According to GW (G₀W₀@PBE), zinc-blende AlAs (F-43m) has a calculated E_gap of 2.1 eV. Measurements on AlAs (F-43m) find a band gap of 2.15 eV (zincblende, 300 K, indirect).
According to PBEsol, In2GaN3 (P-3m1) (+2% biaxial strain in the (0001) plane) has a calculated E_gap of 0.2 eV.
At the PBE level, Cu2RhAg (P3m1) shows a calculated E_gap of 0.0 eV.
At the PBEsol level, ZrC₂ (P6/mmm) (at the lattice parameters of ZrB₂) shows a calculated E_gap of 0.0 eV.
According to GW (G₀W₀@PBE), CsCl-type cesium bromide has a calculated E_gap of 6.7 eV. As measured, it has a band gap of 7.3 eV (CsCl type, mostly low-temperature values).
At the GW (G₀W₀@PBE) level, lithium niobite (LiNbO₂) shows a calculated E_gap of 2.4 eV.
According to r2SCAN, Al₆Cu (R-3) (at the lattice parameters of AgAl₆) has a calculated E_gap of 0.0 eV.
At the HSE06@PBE level, potassium tetrabromoplatinate(II) (P4/mmm) (+2% biaxial strain parallel to (001), zero out-of-plane strain) shows a calculated E_gap of 2.8 eV.
According to HSE06, sphalerite zinc telluride (biaxially strained by -0.5% in the (110) plane) has a calculated E_gap of 2.3 eV. In the lab, unstrained ZnTe (zincblende, F-43m) shows a band gap of 2.28 eV (300 K).
At the PBEsol level, InAlO3 (R3m) (-1.5% biaxial strain in the (0001) plane, other dimensions held) shows a calculated E_gap of 2.4 eV.
According to HSE06, KSnP (P63mc) (on the lattice of KSnAs) has a calculated E_gap of 0.9 eV.
At the HSE06@PBE level, rock-salt BaTe (Fm-3m) shows a calculated E_gap of 2.2 eV.
According to HSE06, zinc blende gallium arsenide (pressure: 6 GPa) has a calculated E_gap of 2.0 eV. Measurements on GaAs (zincblende, F-43m) at ambient pressure find a band gap of 1.42 eV (300 K, spectroscopic ellipsometry).
According to LDA, HfSiC₂ (P3m1) has a calculated E_gap of 1.2 eV.
At the PBE+SOC level, Pd₇Li (Fm-3m) shows a calculated E_gap of 0.0 eV.
At the GW (G₀W₀@PBE) level, cesium chloride (Fm-3m) (at the lattice parameters of RbCl) shows a calculated E_gap of 7.5 eV. In experiments on unstrained CsCl (Pm-3m), the band gap is 8.3 eV.